Computed values

## K2NiS2 (Ibam)
r²SCANh results
maximum local moment m_max: 1.51 Bohr magnetons
J_s: 0.00 T
ferromagnetic stabilization energy relative to the lowest competing magnetic order: -18 meV per magnetic atom

## Mn2BiSb (P-6m2)
r2SCAN results
maximum local moment m_max: 4.02 Bohr magnetons
J_s: 0.98 T
magnitude of the spin polarization at the Fermi level: 9 %
ferromagnetic stabilization energy relative to the lowest competing magnetic order: 94 meV per magnetic atom

## ThTc2 (Fd-3m)
r2SCAN results
maximum local moment m_max: 0.53 Bohr magnetons
J_s: 0.23 T
magnitude of the spin polarization at the Fermi level: 25 %
ferromagnetic stabilization energy relative to the lowest competing magnetic order: 20 meV per magnetic atom

## Mn2NbGe (I4/mmm)
r2SCAN results
maximum local moment m_max: 3.58 Bohr magnetons
J_s: 0.00 T
magnitude of the spin polarization at the Fermi level: 0.0 %
ferromagnetic stabilization energy relative to the lowest competing magnetic order: -32 meV per magnetic atom

## rock salt chromium(III) nitride (Fm-3m)
r2SCAN results
maximum local moment m_max: 2.33 Bohr magnetons
J_s: 0.00 T
ferromagnetic stabilization energy relative to the lowest competing magnetic order: -249 meV per magnetic atom
measured: ordered moment 2.4 μB (for Cr, in the orthorhombic phase below the Néel point, by neutron diffraction)

## Ba3Ag2Ge2Te (R-3m)
r2SCAN results
maximum local moment m_max: 0.11 Bohr magnetons
J_s: 0.03 T
magnitude of the spin polarization at the Fermi level: 64 %

## CoNi2ZnN (P4/mmm)
r2SCAN results
maximum local moment m_max: 1.37 Bohr magnetons
J_s: 0.40 T
magnitude of the spin polarization at the Fermi level: 6 %
ferromagnetic stabilization energy relative to the lowest competing magnetic order: 59 meV per magnetic atom

## Li2FeVO4 (P1)
r²SCAN+U results
maximum local moment m_max: 3.92 Bohr magnetons
J_s: 0.00 T
ferromagnetic stabilization energy relative to the lowest competing magnetic order: -120 meV per magnetic atom

## LiCaFeSb2 (P21/c)
r2SCAN results
maximum local moment m_max: 3.31 Bohr magnetons
J_s: 0.00 T
ferromagnetic stabilization energy relative to the lowest competing magnetic order: -242 meV per magnetic atom

## Mn3Fe6Al3C2 (P4/mmm)
r2SCAN results
remark: the magnetic order is undecided
maximum local moment m_max: 2.71 Bohr magnetons
J_s: 0.91 T
magnitude of the spin polarization at the Fermi level: 32 %
ferromagnetic stabilization energy relative to the lowest competing magnetic order: -6 meV per magnetic atom

## inverse Heusler Fe2CoAl
r2SCAN results
maximum local moment m_max: 2.77 Bohr magnetons
J_s: 1.54 T
magnitude of the spin polarization at the Fermi level: 56 %
ferromagnetic stabilization energy relative to the lowest competing magnetic order: 102 meV per magnetic atom

## V4HO3 (Pm-3m)
r2SCAN results
maximum local moment m_max: 2.01 Bohr magnetons
J_s: 0.00 T
magnitude of the spin polarization at the Fermi level: 0.0 %
ferromagnetic stabilization energy relative to the lowest competing magnetic order: -366 meV per magnetic atom

## Ni3MnO4 (Cmmm)
HSE06 results
maximum local moment m_max: 4.19 Bohr magnetons
J_s: 0.00 T
ferromagnetic stabilization energy relative to the lowest competing magnetic order: -93 meV per magnetic atom

## Co2CuGa2Ge (Cmmm)
r2SCAN results
maximum local moment m_max: 0.89 Bohr magnetons
J_s: 0.00 T
magnitude of the spin polarization at the Fermi level: 0.0 %
ferromagnetic stabilization energy relative to the lowest competing magnetic order: -1 meV per magnetic atom

## ScVSi (P4/nmm)
r2SCAN results
remark: the magnetic order is undecided
maximum local moment m_max: 0.22 Bohr magnetons
J_s: 0.14 T
magnitude of the spin polarization at the Fermi level: 27 %
ferromagnetic stabilization energy relative to the lowest competing magnetic order: 2.8 meV per magnetic atom

## CeRuBN (P4/nmm)
r2SCAN results
maximum local moment m_max: 0.69 Bohr magnetons
J_s: 0.18 T
magnitude of the spin polarization at the Fermi level: 53 %

## Be2Nb2O5 (R3m)
r2SCAN results
maximum local moment m_max: 0.08 Bohr magnetons
J_s: 0.02 T
magnitude of the spin polarization at the Fermi level: 77 %
ferromagnetic stabilization energy relative to the lowest competing magnetic order: 4.9 meV per magnetic atom

## Li2FeO3 (C2/m)
r²SCAN+U results
maximum local moment m_max: 3.35 Bohr magnetons
J_s: 0.00 T
magnitude of the spin polarization at the Fermi level: 0.0 %
ferromagnetic stabilization energy relative to the lowest competing magnetic order: -14 meV per magnetic atom

## ZnFe6O7 (C2)
r²SCAN+U results
maximum local moment m_max: 3.42 Bohr magnetons
J_s: 0.00 T
ferromagnetic stabilization energy relative to the lowest competing magnetic order: -42 meV per magnetic atom

## CaSc2 (I4/mmm)
r2SCAN results
maximum local moment m_max: 0.50 Bohr magnetons
J_s: 0.00 T
magnitude of the spin polarization at the Fermi level: 0.0 %
ferromagnetic stabilization energy relative to the lowest competing magnetic order: -10.1 meV per magnetic atom

## LuCoSi (Pnma)
r2SCAN results
maximum local moment m_max: 0.84 Bohr magnetons
J_s: 0.00 T
magnitude of the spin polarization at the Fermi level: 0.0 %
ferromagnetic stabilization energy relative to the lowest competing magnetic order: -19 meV per magnetic atom

## Cr2Be3B (P63/mmc)
r2SCAN results
maximum local moment m_max: 1.21 Bohr magnetons
J_s: 0.00 T
magnitude of the spin polarization at the Fermi level: 0.0 %
ferromagnetic stabilization energy relative to the lowest competing magnetic order: -12 meV per magnetic atom

## Cu2NiSiO5 (C2/m)
r²SCAN+U results
remark: the magnetic order is undecided
maximum local moment m_max: 1.71 Bohr magnetons
J_s: 0.23 T

## manganese(II) antimonate (MnSb2O6) (P-31m)
r²SCAN+U results
maximum local moment m_max: 4.37 Bohr magnetons
J_s: 0.00 T
ferromagnetic stabilization energy relative to the lowest competing magnetic order: -4 meV per magnetic atom
measured: saturation moment per atom 0.5444 μB (powder, in a saturating field, 2.4 K, pulsed-field magnetisation up to 25 T); MnSb2O6 (trigonal chiral P321): ordered moment 4.6 μB (for Mn, 2.6 K, neutron powder diffraction)